DFT results

[DFT (LDA)] CuGa₂S₄ (I-4, no. 82): calculated E_gap = 0.0 eV
[PBEsol+D3] ordered Sr₀.₅Ca₀.₅B₂C₂ (I422, no. 97): calculated E_gap = 0.3 eV
[DFT (r2SCAN)] TiSiC₂ (P-4m2, no. 115), uniaxially strained by +1% along [001] (remark: without LO-TO splitting): top zone-centre optical mode = 825 1/cm
[DFT (r2SCAN)] MgZrAuAg (F-43m): lattice parameter along the a axis = 6.695 angstrom, crystallographic density Dx = 9.305 g cm⁻³, mean nearest-neighbour distance = 2.899 angstrom
[PET-MAD-S 1.6 (machine-learned potential)] NiPtPd₈Bi₂ (C2/m, no. 12), 4.5 GPa: lowest optical-branch frequency at the BZ center (negative for an imaginary mode) = 69.12 1/cm
[PBEsol+DMFT] PdTe₅ (P2/m, no. 10): largest long-lived d-shell local moment in the paramagnetic state = 0.028 μ_B, instantaneous d-shell moment (maximum over sites) = 0.807 μ_B, effective mass enhancement = 1.010
[TASK] ordered In₀.₅Ga₀.₅Bi (P-4m2, no. 115), in the unit cell of InGaSb₂: calculated E_gap = 0.0 eV
[DFT-PBEsol] platinum monoboride (C2/m, no. 12): volume = 11 Å³ per atom [expt.: PtB (P63/mmc): volume = 9.91 Å³/atom (diffraction)]
[DFT-PBEsol] SrCaSF2 (I4mm), 1 + 1 superlattice: volume = 18 Å³ per atom
[r2SCAN+rVV10] TaNiGa (I4mm, no. 107): volume = 14 Å³ per atom
[SevenNet-0 (machine-learned potential)] Sr₂AlO₃H (I4mm, no. 107) (remark: without LO-TO splitting): top zone-centre optical mode = 1137 1/cm
[r2SCAN+SOC] Ti₂W₂N₃ (I4/mmm, no. 139): enthalpy of formation = -1.1 eV atom⁻¹
[vdW-DF2] cubic indium mononitride, under biaxial strain of +0.8% in the (001) plane (remark: without LO-TO splitting): top zone-centre optical mode = 405 1/cm [expt.: InN (F-43m): highest zone-centre phonon = 457 cm⁻¹ (film, Raman scattering)]
[DFT (r2SCAN)] W3VCN (Imm2), -3% biaxial strain in the (010) plane (remark: without LO-TO splitting): top zone-centre optical mode = 823 1/cm
[DFT (LDA)] chalcopyrite zinc germanium diarsenide, +3.6% biaxial strain parallel to (110), zero out-of-plane strain: strain energy Es = 28.61 meV per atom, average in-plane stress (σxx + σyy)/2 (tensile > 0) = 5.470 GPa
[SCAN+rVV10] ordered In₀.₂₅Ga₀.₂₅Al₀.₅As₀.₅Sb₀.₅ (P2, no. 3): enthalpy of formation = -0.3 eV atom⁻¹
[DFT-PBEsol] RbNa₂SbO₄ (I-42m, no. 121), under biaxial strain of +3% in the (001) plane: volume = 18 Å³ per atom
[DFT-PBEsol] ferroelectric lithium metatantalate (R3c, no. 161): volume = 11 Å³ per atom [expt.: volume = 10.56 Å³/atom (diffraction)]
[r2SCAN+SOC] Ti₂InC MAX phase, uniaxially strained by -2.25% along [0001]: DOS near EF (about ±0.2 eV) = 0.291 states/eV per atom, strain energy Es = 6.180 meV per atom, tension-positive uniaxial stress = -5.902 GPa
[DFT (LDA)] Mg5Co (P4/mmm): volume = 18 Å³ per atom
[AM05] BaNi₃Zn₂ (P6/mmm, no. 191): calculated E_gap = 0.0 eV
[r2SCAN+SOC] YPdZn₄ (R3m, no. 160): volume = 17 Å³ per atom
[r2SCAN+rVV10] TaS₂F (Imma, no. 74): DOS near EF (about ±0.2 eV) = 0.136 states/eV per atom
[r2SCAN+SOC] Sn₅C (P-6m2, no. 187): DOS near EF (about ±0.4 eV) = 0.303 states/eV per atom
[hybrid DFT (HSE06)] BaPtZnIn (R3m, no. 160), uniaxially strained by +0.75% along [0001]: calculated E_gap = 0.0 eV
[DFT-PBEsol] barium gallate (P6₃22, no. 182) (remark: doubtful): harmonic mean of the directional hole effective masses = 0.929 m0
[AM05] Nb₂MoPt (P4/mmm, no. 123), in the unit cell of Nb₂MoCu: calculated E_gap = 0.0 eV
[HSE12] RbOsF₆ (R-3m, no. 166): volume = 18 Å³ per atom
[DFT (LDA)] zinc-blende BeSe (F-43m): mean high-frequency relative permittivity = 6.115, n∞ (orientational average) = 2.473, optical birefringence (extraordinary minus ordinary) = 0.000 [expt.: electronic permittivity = 6.1]
[DFT (LDA)] KC₂N₂I (C2/m, no. 12): volume = 22 Å³ per atom
[DFT-PBEsol] KAuC2 (P42/mmc): low-frequency dielectric constant = 10
[hybrid DFT (HSE06)] BaCu2Sb2 (P4/nmm): calculated E_gap = 0.0 eV